ZnLi6Ge2 [C2/m, no. 12] | r2SCAN | magnetization M 0.00 μB per atom
Bi2Pu [Cmcm, no. 63] | r2SCAN+rVV10 | magnetization M 0.00 μB per atom
Rh5W [Cmmm, no. 65] | r2SCAN | magnetization M 0.00 μB per atom
NiV2O10Se2 [P-1, no. 2] | r2SCAN+U | magnetization M 0.00 μB per atom
InZr3H2 [P4/mmm, no. 123] | r2SCAN | magnetization M 0.00 μB per atom
IrLi [P-6m2, no. 187] | r2SCAN | magnetization M 0.00 μB per atom
betaII-FeLi2SiO4 | r2SCAN+U | magnetization M 0.00 μB per atom
Na2TlCl3 [Pmc21] | optB86b-vdW | magnetization M 0.00 μB per atom
Mg5Pr4Ge6 [Cmc2_1, no. 36] | r2SCAN (remark: 4f moments left out) | magnetization M 0.00 μB per atom
GaInCu2Se4 [I-42m, no. 121] | r2SCAN | magnetization M 0.00 μB per atom
ZnMg2N2 [I4/mmm, no. 139] | r2SCAN | magnetization M 0.00 μB per atom
SnCoMn2 [Imm2, no. 44] | r2SCAN | magnetization M 0.00 μB per atom [measured: SnCoMn2 (F-43m): saturation moment per atom 0.745 μB (polycrystal, 5 K, SQUID)]